Computed values

[DFT (LDA)] As1 Nb1 P1, thin film exposing the (100) face, film thickness ~8 Å, plane indexed on the ordered lattice, Si replacing the outermost As atoms: WF = 4.1 eV
[WC] ordered Rb0.5Na0.5F [P4/mmm]: calculated band gap Eg = 4.9 eV
[DFT-PBE] TaSiC2 [R3m] (remark: doubtful: it includes the strain energy of another functional's geometry): formation energy = 0.1 eV atom⁻¹
[DFT-PBE] ordered Sn0.25Si0.75O2 [Immm]: CBM effective mass = 0.33 m_e
[DFT-PBEsol] C1 Ge1 Si1 Sn1 [R3m], As_Sn, sublattice concentration 1/7: lattice parameter along the a axis = 3.724 Å, unit-cell parameter c = 18.22 Å, average distance from the dopant site to its 3 nearest neighbors = 2.142 Å, relative change in mean atomic volume = -0.827 %
[PET-MAD-S 1.6 (machine-learned potential)] Mo1 Ta3 [Fm-3m]: θD^el = 245.9 K
[PET-OMAD-S (machine-learned potential)] Al2 Ga2 Sr1 [Imm2] (remark: without LO-TO splitting): top zone-centre optical mode = 318 cm-1
[DFT-PBEsol] Cd1 O7 Si2 Sn1 [C2]: hole effective mass (harmonic mean over directions) = 1.782 m_e
[PBE+D3(BJ)] Sb4SeTe5 [P1], neutral Sb-on-Te antisite (site 1 of 5), 30-atom cell, from the pure elements (remark: doubtful): formation energy = 0.4 eV
[r²SCAN+rVV10] Sb4S3Se3 [Pm], neutral Sb vacancy (next to 3 S and 3 Se), 40-atom cell, from the pure elements (remark: doubtful: it includes the strain energy of another functional's geometry): formation energy = 2.6 eV
[DFT-PBE] ordered Cs0.25K0.75Cl(11-20) [R-3m], 4.6 Å thick film: CBM depth below vacuum = 1.4 eV
[HSE06+D3(BJ)] zincblende ZnS(110), 9.5 Å thick film: calculated direct band gap = 3.663 eV; vs measured: bulk ZnS (zincblende, F-43m): band gap 3.68 eV (300 K)
[SevenNet-0 (machine-learned potential)] C1 Ge1 Si3 [Cm]: GH = 36.86 GPa, E_Hill = 96.97 GPa, highest Gamma-point phonon wavenumber of the calculated cell = 664.5 cm-1
[MACE-MPA-0 (machine-learned potential)] Ag2 Bi1 In1 Li4 [R3m] (remark: without LO-TO splitting): top zone-centre optical mode = 297 cm-1
[DFT-PBEsol] Sn1 Te4 Zr1, free-standing 2D crystal: electronic density of states near the Fermi level (within about 0.4 eV) = 0.449 states/eV per atom
[DFT-PBE] PtPdGeSi [P21/m]: electronic density of states near the Fermi level (within about 0.2 eV) = 0.262 states/eV per atom
[DFT-r2SCAN] Ca1 Ge1 Si1 [R3m]: volume per atom = 23 Å³/atom
[DFT-HSE06] corundum-type In2O3(0001) [R-3c], 7.3 Å thick film: calculated direct band gap = 3.081 eV; vs measured: bulk In2O3 (cubic bixbyite, Ia-3): band gap 2.7 eV (single crystal, photoemission)
[DFT-HSE06] Cl1 Cr1 P1 [P3m1], free-standing 2D crystal, N = 2 layers: maximum atom-resolved spin moment = 2.914 μB
[PET-OMat-S (machine-learned potential)] HfTiSe4 [P-3m1], neutral Ti vacancy, 24-atom cell, from the pure elements (remark: doubtful: it includes the strain energy of another functional's geometry): formation energy = 5.6 eV
[BLYP] Ba3 O9 Sn2 Zr1 [P4/mmm], H_O (site 1 of 4), sublattice concentration 1/18 (remark: doubtful: it includes the strain energy of another functional's geometry): substitution energy = 3.3 eV
[DFT (LDA)] Al2 Cu1 Ni1(110) [P4/mmm], 4.1 Å thick film: WF = 4.8 eV
[DFT-PBE] Mo2 Si6 Ti1 [C222]: electronic density of states near the Fermi level (within about 0.2 eV) = 0.382 states/eV per atom
[DFT-PBEsol] β-InGaO3: volume per atom = 12 Å³/atom; vs measured: InGaO3 (P63/mmc): volume 11.42 Å³/atom (diffraction)